Relaxed structures from a DFT study of C on O's site in ZrSiO4 (I41/amd)

They can include metastable forms and reference structures, such as a clean host or a free molecule. Learned potentials proposed many of the starting structures, and made any amorphous part.

A periodic cell (CO167Si42Zr42, charge +3, atomic moments summing to 0.7 μB), relaxed in r2SCAN with forces of up to 0.10 eV/Å left:
252
Lattice="-13.2452 0 5.988 -6.6226 -13.2452 0 3.3113 3.3113 14.9701" pbc="T T T"
O -4.543 -8.186 0.385
Si -3.312 -4.933 0.732
O -6.389 -10.252 1.089
C -7.094 -12.719 1.497
O -10.07 -12.805 1.813
O -3.302 -6.153 1.825
O -3.319 -3.739 1.823
Si -6.611 -4.949 2.244
Zr -3.328 -1.667 2.244
Si -5.321 -10.28 2.263
O -7.622 -12.216 2.442
O -7.812 -8.249 2.597
O -1.239 -1.767 2.699
O -5.406 -1.653 2.677
O -5.38 -8.681 2.791
O -12.075 -11.576 3.334
O -7.83 -4.975 3.314
O -5.39 -4.959 3.313
O -5.336 -11.382 3.413
Zr -10.072 -11.606 3.697
Zr -9.93 -4.966 3.742
Si -6.625 -1.65 3.749
Si -6.731 -8.33 3.779
Zr -3.308 -4.924 3.763
O -9.893 -9.516 4.145
O -9.915 -7.078 4.143
O -3.326 -7.08 4.142
O -3.297 -0.427 4.146
O -9.935 -2.878 4.182
O -3.333 -2.865 4.174
O -6.803 -9.579 4.795
O -13.247 -9.51 4.818
O -13.246 -7.079 4.818
O -6.559 -7.094 4.772
O -6.621 -2.873 4.819
O -6.627 -0.427 4.821
O -0.003 -0.385 4.777
Si -9.907 -8.292 5.221
Zr -13.237 -4.985 5.23
Zr -6.621 -4.957 5.226
Si -9.93 -1.655 5.246
Si -3.304 -1.639 5.237
Zr -13.263 -11.593 5.265
Zr -6.527 -11.616 5.34
O -8.671 -11.616 5.509
O -11.131 -11.589 5.636
O -17.836 -11.77 5.684
O -15.366 -11.526 5.725
O -11.15 -4.989 5.66
O -8.708 -4.985 5.655
O -4.53 -4.97 5.652
O -2.095 -4.964 5.653
O -4.54 -8.361 6.258
O -15.349 -8.313 6.335
O -11.129 -8.3 6.289
O -8.688 -8.257 6.294
O -2.073 -1.652 6.293
O -11.148 -1.629 6.329
O -8.716 -1.647 6.328
O -4.524 -1.631 6.306
Si -16.606 -11.702 6.713
Si -9.86 -11.595 6.663
Zr -13.193 -8.287 6.71
Si -9.929 -4.986 6.728
Si -3.313 -4.969 6.729
Zr -6.615 -1.66 6.739
Zr -6.613 -8.273 6.757
Zr -13.246 -1.751 6.756
O -6.62 -6.194 7.134
O -6.63 -3.752 7.144
O -13.224 -10.368 7.16
O -6.58 -10.392 7.165
O -13.251 -6.218 7.164
O -13.24 -3.79 7.16
O -6.625 0.444 7.16
O 0.037 0.435 7.17
O -16.963 -10.367 7.727
O -9.848 -10.376 7.741
O -9.93 -6.203 7.802
O -3.322 -6.196 7.788
O -9.941 -3.759 7.797
O -3.311 -3.744 7.794
O -3.238 0.443 7.752
O -9.897 0.459 7.891
Si -13.212 -11.586 8.232
Zr -9.906 -8.289 8.218
Zr -3.298 -8.28 8.234
Zr -16.401 -8.135 8.233
Si -13.247 -5.004 8.24
Si -6.63 -4.973 8.214
Zr -9.925 -1.699 8.237
Zr -3.303 -1.648 8.219
Si 0.043 1.645 8.263
O -14.416 -8.287 8.649
O -11.995 -8.296 8.642
O -7.82 -8.29 8.644
O -5.393 -8.282 8.64
O -12.04 -1.603 8.644
O -5.402 -1.642 8.646
O -7.844 -1.651 8.661
O -1.209 -1.656 8.653
O -11.992 -11.595 9.293
O -14.452 -11.544 9.289
O -14.471 -4.984 9.307
O -12.027 -4.982 9.305
O -7.85 -4.975 9.287
O -5.411 -4.97 9.28
O 1.259 1.65 9.326
O -1.185 1.651 9.31
Zr -9.89 -11.591 9.698
Si -13.19 -8.289 9.736
Si -6.606 -8.283 9.726
Zr -9.936 -4.995 9.727
Zr -3.323 -4.956 9.703
Si 0.005 -1.659 9.737
Si -13.252 -1.649 9.734
Si -6.616 -1.647 9.727
Zr -16.431 -11.689 9.873
O -16.457 -9.525 10.106
O -9.922 -9.509 10.128
O -9.929 -7.076 10.143
O -3.321 -7.049 10.148
O -9.949 -2.896 10.147
O -3.312 -2.861 10.139
O -3.301 -0.422 10.127
O -9.933 -0.471 10.194
O -13.222 -9.51 10.799
O -6.607 -9.5 10.799
O -13.23 -7.064 10.793
O -6.619 -7.061 10.789
O -13.207 -2.856 10.818
O -6.617 -2.867 10.796
O -6.626 -0.42 10.794
O 0.014 -0.437 10.809
Si -16.539 -8.316 11.206
Si -9.933 -8.296 11.214
Si -3.324 -8.264 11.222
Zr -13.238 -4.968 11.227
Zr -6.639 -4.962 11.199
Si -3.307 -1.638 11.209
Zr -6.545 1.654 11.249
Zr 0.026 1.654 11.245
Si -9.934 -1.708 11.253
O -11.158 -4.976 11.647
O -8.724 -4.974 11.642
O -4.552 -4.942 11.61
O -2.103 -4.942 11.629
O -4.495 1.668 11.644
O -2.063 1.665 11.644
O -17.707 -11.616 11.711
O -15.284 -11.628 11.694
O 2.11 1.685 11.686
O -15.334 -8.282 12.288
O -11.153 -8.294 12.289
O -8.715 -8.291 12.286
O -4.54 -8.269 12.305
O -11.153 -1.665 12.317
O -8.709 -1.685 12.31
O -4.527 -1.623 12.283
O -2.09 -1.634 12.289
Zr -13.238 -8.279 12.726
Zr -6.641 -8.276 12.706
Si -9.94 -4.975 12.721
Si -3.336 -4.934 12.667
Zr -13.236 -1.684 12.742
Zr -6.617 -1.657 12.722
Zr 0.007 -1.655 12.719
Si -3.277 1.678 12.718
Si -9.866 1.635 12.793
O -13.25 -6.19 13.139
O -6.639 -6.19 13.128
O -13.249 -3.756 13.148
O -6.648 -3.747 13.135
O -13.228 -10.374 13.155
O -6.62 -10.358 13.162
O -6.589 0.435 13.157
O 0.023 0.439 13.158
O -3.346 -3.71 13.748
O -16.507 -10.375 13.826
O -9.914 -10.358 13.799
O -9.943 -6.193 13.794
O -3.349 -6.141 13.755
O -9.939 -3.758 13.798
O -9.891 0.417 13.843
O -3.297 0.458 13.789
Zr -9.946 -8.275 14.214
Zr -3.349 -8.241 14.198
Si -13.255 -4.978 14.22
Si -6.675 -4.971 14.193
Zr -9.923 -1.672 14.246
Zr -3.306 -1.596 14.193
Si -6.605 1.654 14.234
Si 0.005 1.662 14.227
O -14.465 -8.274 14.644
O -12.03 -8.271 14.647
O -7.854 -8.237 14.63
O -7.828 -1.654 14.648
O -5.383 -1.668 14.649
O -1.221 -1.648 14.639
O -5.401 -8.275 14.681
O -12.02 -1.665 14.655
O -14.475 -4.975 15.287
O -12.04 -4.974 15.297
O -7.864 -4.985 15.297
O -5.443 -4.972 15.26
O -1.219 1.642 15.294
O -7.822 1.65 15.312
O -5.387 1.66 15.305
O 1.217 1.679 15.317
Zr -3.407 -4.852 15.569
Si -13.249 -8.274 15.72
Si -6.656 -8.272 15.712
Zr -9.962 -4.972 15.714
Si -6.608 -1.653 15.717
Zr -3.307 1.67 15.724
Zr -9.904 1.655 15.767
O -16.557 -9.487 16.147
O -9.929 -2.886 16.15
O -3.311 -0.43 16.134
O -9.952 -9.493 16.155
O -9.958 -7.056 16.153
O -3.257 -2.877 16.157
O -9.923 -0.439 16.171
O -13.248 -9.492 16.797
O -13.254 -7.059 16.803
O -6.594 -7.076 16.817
O -13.25 -2.879 16.798
O -6.611 -2.881 16.784
O -6.609 -0.441 16.8
Si -9.988 -8.274 17.218
Zr -13.261 -4.964 17.215
Zr -6.657 -4.952 17.205
Si -9.928 -1.668 17.225
Zr -6.61 1.654 17.225
O -8.722 -4.985 17.644
O -4.53 1.655 17.647
O -11.173 -4.984 17.65
O -8.7 1.69 17.68
O -15.353 -8.265 18.291
O -11.183 -8.275 18.317
O -11.146 -1.675 18.3
O -8.707 -1.678 18.296
Zr -13.274 -8.286 18.694
Si -9.948 -4.982 18.709
Si -9.923 1.684 18.755
O -13.246 -3.754 19.15
O -6.592 2.88 19.148
O -13.327 -6.205 19.188
O -9.926 0.432 19.794
O -9.942 2.887 19.862
Si -13.279 -4.962 20.232
O -12.018 -1.654 20.639

A periodic cell (CO167Si42Zr42, charge +6), relaxed in r2SCAN with forces of up to 0.16 eV/Å left:
252
Lattice="-13.2452 0 5.988 -6.6226 -13.2452 0 3.3113 3.3113 14.9701" pbc="T T T"
O -4.55 -8.204 0.284
Si -3.312 -4.891 0.699
O -6.458 -10.445 1.543
C -7.524 -11.157 1.787
O -3.316 -6.126 1.772
O -3.302 -3.715 1.809
O -10.069 -12.813 1.885
Si -6.612 -4.913 2.234
Zr -3.332 -1.66 2.244
O -5.399 -8.406 2.594
O -7.856 -8.188 2.565
O -1.189 -1.59 2.614
O -5.401 -1.635 2.671
O -7.888 -11.53 2.903
Si -5.136 -10.098 3.016
O -7.827 -4.966 3.304
O -5.393 -4.977 3.302
O -12.082 -11.593 3.367
Si -6.716 -8.193 3.67
Zr -9.935 -4.943 3.729
Si -6.626 -1.631 3.738
Zr -10.072 -11.59 3.784
Zr -3.307 -4.932 3.752
O -9.893 -9.492 4.135
O -9.927 -7.053 4.142
O -3.341 -7.122 4.085
O -3.298 -2.864 4.148
O -9.936 -2.852 4.16
O -3.277 -0.428 4.17
O -6.395 -9.697 4.276
O -13.247 -9.518 4.802
O -13.259 -7.091 4.797
O -6.624 -7.121 4.818
O -6.618 -2.862 4.8
O -6.644 -0.419 4.824
O -0.008 -0.432 4.785
Si -9.905 -8.276 5.209
Zr -13.241 -5.023 5.19
Zr -6.627 -4.916 5.224
Si -3.295 -1.653 5.238
Si -9.931 -1.635 5.233
Zr -6.514 -11.712 5.288
Zr -13.279 -11.594 5.286
O -8.663 -11.578 5.545
O -11.16 -4.987 5.647
O -8.711 -4.976 5.637
O -4.534 -4.987 5.634
O -2.103 -4.978 5.624
O -17.874 -11.711 5.718
O -11.131 -11.587 5.668
O -15.415 -11.446 5.748
O -8.648 -8.323 6.235
O -15.352 -8.302 6.275
O -11.118 -8.29 6.288
O -4.604 -8.306 6.27
O -8.721 -1.661 6.318
O -2.071 -1.676 6.298
O -11.163 -1.625 6.305
O -4.523 -1.649 6.298
Si -9.855 -11.593 6.693
Zr -13.193 -8.309 6.685
Si -9.933 -4.997 6.709
Si -3.312 -4.981 6.713
Zr -6.61 -1.648 6.735
Si -16.646 -11.604 6.783
Zr -6.636 -8.205 6.81
Zr -13.239 -1.868 6.751
O -6.581 -10.364 7.064
O -13.277 -6.248 7.137
O -6.626 -6.161 7.148
O -6.622 -3.735 7.131
O 0.037 0.441 7.148
O -13.21 -10.371 7.154
O -13.241 -3.826 7.151
O -6.641 0.446 7.161
O -9.861 -10.372 7.761
O -17.048 -10.318 7.814
O -9.911 -6.224 7.773
O -3.308 -6.219 7.761
O -9.954 -3.775 7.779
O -3.315 -3.764 7.787
O -3.228 0.433 7.759
O -9.872 0.455 7.861
Zr -16.425 -8.091 8.101
Si -13.204 -11.585 8.235
Si -6.577 -11.558 8.206
Zr -9.949 -8.304 8.214
Zr -3.315 -8.296 8.195
Si -13.251 -5.056 8.23
Si -6.628 -4.935 8.222
Zr -9.902 -1.73 8.204
Zr -3.3 -1.66 8.213
O -14.482 -8.364 8.649
O -12.038 -8.293 8.621
O -7.851 -8.272 8.622
O -5.412 -8.268 8.632
O -1.207 -1.662 8.637
O -12.028 -1.616 8.607
O -5.397 -1.634 8.642
O -7.839 -1.666 8.653
O -11.986 -11.611 9.295
O -14.446 -11.524 9.29
O -14.482 -5.009 9.278
O -12.03 -5.026 9.285
O -5.407 -4.953 9.286
O -7.849 -4.95 9.286
O -1.176 1.689 9.269
O 1.26 1.683 9.285
O -18.469 -11.665 9.434
Si -13.236 -8.311 9.713
Si -6.636 -8.271 9.69
Zr -9.934 -5.024 9.709
Zr -3.319 -4.952 9.696
Si -13.234 -1.655 9.705
Si 0.009 -1.652 9.714
Si -6.611 -1.646 9.722
Zr -3.258 1.643 9.692
Zr -16.381 -11.872 9.898
O -16.943 -9.581 10.052
O -9.954 -9.516 10.123
O -9.959 -7.092 10.129
O -3.365 -7.048 10.119
O -9.955 -2.96 10.134
O -3.316 -2.875 10.139
O -3.288 -0.429 10.121
O -9.899 -0.577 10.181
O -6.654 -7.05 10.75
O -13.22 -9.525 10.783
O -6.64 -9.491 10.754
O -13.28 -7.084 10.77
O -13.241 -2.884 10.755
O -6.604 -2.864 10.797
O -6.645 -0.422 10.792
O 0.02 -0.428 10.786
Si -16.664 -8.324 11.163
Si -9.997 -8.305 11.2
Si -3.377 -8.263 11.166
Zr -13.241 -4.988 11.207
Zr -6.63 -4.936 11.2
Si -3.307 -1.644 11.199
Zr 0.037 1.644 11.207
Si -9.93 -1.802 11.259
Zr -6.519 1.647 11.254
O -11.159 -5.012 11.637
O -8.711 -5.006 11.64
O -4.544 -4.997 11.634
O -2.1 -4.977 11.641
O -4.476 1.667 11.642
O -2.04 1.689 11.631
O -17.701 -11.687 11.738
O -15.275 -11.63 11.694
O 2.112 1.702 11.684
O -15.402 -8.419 12.171
O -11.194 -8.295 12.291
O -8.773 -8.291 12.283
O -4.545 -8.262 12.34
O -11.16 -1.706 12.299
O -8.707 -1.739 12.31
O -4.523 -1.619 12.278
O -2.09 -1.638 12.277
Zr -6.747 -8.274 12.549
Zr -13.283 -8.297 12.679
Si -9.936 -4.998 12.707
Si -3.326 -4.955 12.686
Zr -13.243 -1.704 12.739
Zr -6.615 -1.659 12.725
Zr 0.004 -1.636 12.695
Si -3.254 1.693 12.706
Si -9.858 1.617 12.8
O -13.228 -10.375 13.145
O -6.54 -10.31 13.141
O -13.28 -6.213 13.116
O -6.584 -6.233 13.123
O -13.253 -3.774 13.117
O -6.611 -3.77 13.131
O 0.023 0.474 13.136
O -6.583 0.433 13.156
O -16.514 -10.382 13.819
O -9.887 -10.336 13.786
O -9.919 -6.218 13.786
O -3.308 -6.163 13.828
O -9.945 -3.781 13.785
O -3.352 -3.721 13.756
O -3.274 0.478 13.782
O -9.855 0.401 13.851
Zr -3.169 -8.246 13.984
Zr -9.995 -8.276 14.22
Si -13.262 -4.994 14.192
Si -6.642 -5.001 14.184
Zr -9.921 -1.685 14.233
Zr -3.307 -1.568 14.163
Si -6.6 1.656 14.228
Si 0.027 1.7 14.205
O -7.523 -8.275 14.547
O -14.485 -8.283 14.603
O -12.035 -8.276 14.628
O -12.017 -1.662 14.633
O -7.825 -1.653 14.635
O -5.376 -1.654 14.641
O -1.223 -1.62 14.613
O -14.476 -4.977 15.272
O -12.039 -4.991 15.263
O -7.849 -4.969 15.271
O -5.411 -5.045 15.261
O -7.817 1.663 15.313
O -5.375 1.677 15.292
O -1.194 1.69 15.281
O 1.245 1.715 15.297
O -4.872 -8.177 15.608
Zr -3.365 -4.779 15.596
Si -13.268 -8.276 15.688
Zr -9.96 -4.965 15.688
Si -6.607 -1.633 15.703
Zr -3.296 1.68 15.709
Zr -9.902 1.641 15.753
Si -6.663 -8.266 15.864
O -16.61 -9.492 16.125
O -9.901 -9.472 16.13
O -9.9 -7.066 16.128
O -9.932 -2.885 16.129
O -3.271 -2.839 16.13
O -3.299 -0.403 16.124
O -9.925 -0.434 16.169
O -13.252 -9.482 16.779
O -13.261 -7.062 16.769
O -13.248 -2.869 16.775
O -6.608 -2.861 16.769
O -6.612 -0.424 16.788
O -6.783 -7.024 16.85
Si -9.949 -8.268 17.216
Zr -13.261 -4.953 17.174
Zr -6.71 -4.905 17.198
Si -9.929 -1.671 17.209
Zr -6.606 1.665 17.212
O -11.181 -5.009 17.62
O -8.744 -4.961 17.624
O -4.526 1.691 17.632
O -8.702 1.74 17.698
O -15.357 -8.259 18.215
O -11.172 -8.268 18.292
O -11.146 -1.678 18.284
O -8.709 -1.682 18.282
Zr -13.199 -8.269 18.657
Si -9.966 -4.992 18.688
Si -9.929 1.696 18.759
O -13.321 -6.208 19.129
O -13.232 -3.739 19.1
O -6.599 2.921 19.156
O -9.925 0.437 19.793
O -9.96 2.911 19.91
Si -13.27 -4.958 20.155
O -12.016 -1.621 20.611

A periodic cell (CO167Si42Zr42, charge +5, atomic moments summing to 0.6 μB), relaxed in r2SCAN:
252
Lattice="-13.2452 0 5.988 -6.6226 -13.2452 0 3.3113 3.3113 14.9701" pbc="T T T"
O -4.554 -8.203 0.303
Si -3.312 -4.897 0.718
O -6.477 -10.397 1.544
C -7.39 -11.475 1.723
O -3.315 -6.133 1.79
O -3.307 -3.713 1.82
O -10.088 -12.803 1.862
Si -6.614 -4.921 2.24
Zr -3.331 -1.643 2.252
O -5.405 -8.411 2.595
O -7.862 -8.132 2.581
O -1.194 -1.61 2.628
O -5.403 -1.638 2.677
O -7.905 -11.638 2.886
Si -5.271 -10.157 2.862
O -7.828 -4.967 3.313
O -5.396 -4.981 3.312
O -12.064 -11.586 3.372
Si -6.715 -8.2 3.676
Zr -9.935 -4.942 3.737
Si -6.625 -1.63 3.746
Zr -10.015 -11.582 3.756
Zr -3.308 -4.93 3.758
O -9.887 -9.48 4.145
O -3.339 -7.109 4.108
O -6.426 -9.722 4.239
O -9.936 -7.044 4.156
O -3.304 -2.862 4.16
O -9.935 -2.849 4.172
O -3.28 -0.425 4.167
O -13.243 -9.506 4.813
O -13.263 -7.08 4.808
O -6.609 -7.137 4.835
O -6.617 -2.862 4.808
O -6.64 -0.417 4.83
O -0.002 -0.44 4.8
Si -9.903 -8.268 5.22
Zr -13.242 -5.007 5.209
Zr -6.626 -4.92 5.23
Si -9.929 -1.631 5.243
Si -3.297 -1.645 5.241
Zr -6.527 -11.707 5.258
Zr -13.256 -11.586 5.28
O -8.652 -11.574 5.552
O -8.709 -4.97 5.649
O -4.535 -4.982 5.648
O -2.103 -4.973 5.639
O -17.847 -11.708 5.698
O -11.12 -11.579 5.661
O -11.159 -4.976 5.658
O -15.397 -11.443 5.752
O -15.353 -8.303 6.299
O -11.118 -8.281 6.298
O -8.647 -8.309 6.25
O -4.595 -8.313 6.283
O -8.718 -1.654 6.326
O -2.072 -1.667 6.304
O -11.159 -1.614 6.317
O -4.522 -1.64 6.305
Si -9.854 -11.585 6.69
Zr -13.198 -8.298 6.698
Si -9.932 -4.985 6.721
Si -3.313 -4.977 6.726
Zr -6.609 -1.638 6.74
Si -16.635 -11.607 6.776
Zr -6.627 -8.202 6.822
Zr -13.238 -1.83 6.764
O -6.587 -10.352 7.062
O -13.272 -6.233 7.149
O -6.622 -3.728 7.141
O 0.032 0.448 7.147
O -13.199 -10.363 7.16
O -6.624 -6.155 7.159
O -13.239 -3.805 7.162
O -6.629 0.455 7.166
O -9.86 -10.365 7.764
O -17.057 -10.327 7.81
O -9.911 -6.211 7.787
O -3.309 -6.212 7.779
O -9.949 -3.762 7.791
O -3.314 -3.756 7.796
O -3.228 0.443 7.763
O -9.861 0.464 7.865
Zr -16.439 -8.111 8.142
Si -13.2 -11.577 8.241
Si -6.58 -11.549 8.199
Zr -9.944 -8.293 8.219
Zr -3.309 -8.288 8.214
Si -13.25 -5.036 8.238
Si -6.626 -4.928 8.232
Zr -9.904 -1.706 8.22
Zr -3.301 -1.652 8.219
O -12.031 -8.282 8.631
O -7.847 -8.265 8.637
O -5.411 -8.259 8.648
O -1.208 -1.655 8.647
O -12.027 -1.612 8.621
O -14.474 -8.349 8.658
O -7.836 -1.655 8.661
O -5.396 -1.629 8.651
O -11.983 -11.602 9.303
O -14.443 -11.513 9.293
O -14.48 -4.997 9.289
O -12.028 -5.01 9.294
O -7.847 -4.942 9.297
O -5.407 -4.945 9.298
O -1.176 1.699 9.272
O 1.254 1.692 9.286
O -18.475 -11.679 9.421
Si -13.231 -8.302 9.722
Si -6.634 -8.264 9.707
Zr -9.934 -5.006 9.721
Zr -3.319 -4.951 9.711
Si -13.236 -1.656 9.713
Si -6.609 -1.635 9.73
Si 0.007 -1.648 9.725
Zr -3.258 1.651 9.696
Zr -16.398 -11.804 9.891
O -16.879 -9.563 10.05
O -9.953 -9.506 10.13
O -9.957 -7.082 10.139
O -3.361 -7.047 10.149
O -9.951 -2.934 10.143
O -3.314 -2.869 10.149
O -3.289 -0.423 10.131
O -9.9 -0.536 10.188
O -13.217 -9.516 10.793
O -6.636 -9.482 10.773
O -13.271 -7.076 10.78
O -6.651 -7.045 10.769
O -13.238 -2.882 10.768
O -6.605 -2.854 10.803
O -6.639 -0.411 10.799
O 0.017 -0.423 10.795
Si -16.651 -8.333 11.172
Si -9.992 -8.296 11.21
Si -3.371 -8.261 11.208
Zr -13.242 -4.979 11.217
Zr -6.628 -4.929 11.213
Si -3.307 -1.639 11.209
Zr 0.038 1.652 11.214
Si -9.929 -1.765 11.259
Zr -6.527 1.656 11.257
O -11.158 -4.999 11.647
O -8.711 -4.992 11.649
O -4.542 -4.989 11.646
O -2.041 1.691 11.636
O -17.713 -11.663 11.735
O -15.283 -11.611 11.698
O -2.102 -4.971 11.653
O -4.479 1.674 11.651
O 2.111 1.702 11.693
O -15.394 -8.395 12.198
O -11.188 -8.289 12.303
O -8.765 -8.285 12.287
O -11.157 -1.691 12.306
O -8.707 -1.718 12.315
O -4.524 -1.617 12.288
O -2.089 -1.634 12.288
O -4.548 -8.261 12.375
Zr -6.736 -8.264 12.58
Zr -13.28 -8.288 12.693
Si -9.936 -4.988 12.717
Si -3.326 -4.958 12.704
Zr -13.242 -1.693 12.743
Zr -6.617 -1.649 12.73
Zr 0.005 -1.634 12.711
Si -3.255 1.693 12.714
Si -9.87 1.631 12.8
O -13.277 -6.204 13.129
O -6.589 -6.215 13.134
O -13.251 -3.766 13.13
O -6.62 -3.756 13.138
O 0.024 0.476 13.146
O -13.226 -10.366 13.154
O -6.548 -10.306 13.154
O -6.587 0.444 13.163
O -16.515 -10.374 13.831
O -9.885 -10.334 13.793
O -9.921 -6.208 13.794
O -3.309 -6.167 13.838
O -9.947 -3.77 13.794
O -3.354 -3.725 13.77
O -3.277 0.476 13.789
O -9.864 0.414 13.852
Zr -3.193 -8.255 14.071
Zr -9.972 -8.269 14.232
Si -13.262 -4.985 14.205
Si -6.65 -4.983 14.195
Zr -9.921 -1.673 14.239
Zr -3.306 -1.579 14.181
Si -6.603 1.665 14.237
Si 0.028 1.702 14.215
O -14.476 -8.277 14.62
O -12.026 -8.268 14.638
O -7.559 -8.253 14.558
O -12.019 -1.654 14.642
O -7.827 -1.643 14.643
O -5.382 -1.649 14.648
O -1.221 -1.618 14.626
O -14.477 -4.97 15.284
O -12.039 -4.985 15.276
O -7.858 -4.958 15.278
O -5.423 -5.02 15.271
O -7.82 1.671 15.321
O -5.378 1.681 15.3
O -1.196 1.684 15.285
O 1.243 1.716 15.309
O -4.935 -8.17 15.504
Zr -3.382 -4.81 15.617
Si -13.257 -8.268 15.702
Zr -9.958 -4.958 15.702
Si -6.611 -1.629 15.714
Zr -3.295 1.682 15.719
Si -6.631 -8.242 15.847
Zr -9.908 1.653 15.76
O -16.608 -9.483 16.149
O -9.902 -9.468 16.137
O -9.897 -7.06 16.139
O -9.936 -2.875 16.139
O -3.269 -2.842 16.133
O -3.301 -0.404 16.134
O -9.927 -0.426 16.174
O -13.247 -9.477 16.79
O -13.261 -7.055 16.784
O -13.247 -2.864 16.787
O -6.62 -2.854 16.781
O -6.611 -0.417 16.796
O -6.788 -7.014 16.856
Si -9.937 -8.265 17.228
Zr -13.261 -4.949 17.191
Zr -6.699 -4.913 17.209
Si -9.93 -1.66 17.218
Zr -6.607 1.671 17.224
O -11.18 -5 17.63
O -8.743 -4.948 17.634
O -4.526 1.689 17.641
O -8.703 1.735 17.703
O -15.363 -8.261 18.259
O -11.165 -8.261 18.3
O -11.147 -1.667 18.294
O -8.713 -1.67 18.294
Zr -13.207 -8.263 18.675
Si -9.964 -4.982 18.699
Si -9.927 1.695 18.767
O -13.312 -6.196 19.141
O -13.23 -3.736 19.119
O -6.591 2.92 19.16
O -9.925 0.444 19.807
O -9.953 2.905 19.914
Si -13.271 -4.953 20.18
O -12.016 -1.619 20.627
